Simulation summary

In experiments on unstrained LiO (P63/mmc), the optical gap is 3.0 eV (powder, 295 K, UV/Vis diffuse reflectance). We ran BLYP on LiO (P4_2/mnm) (under uniaxial strain of +1.6% in the [100] direction) and found that its calculated Eg (direct) is 3.347 eV.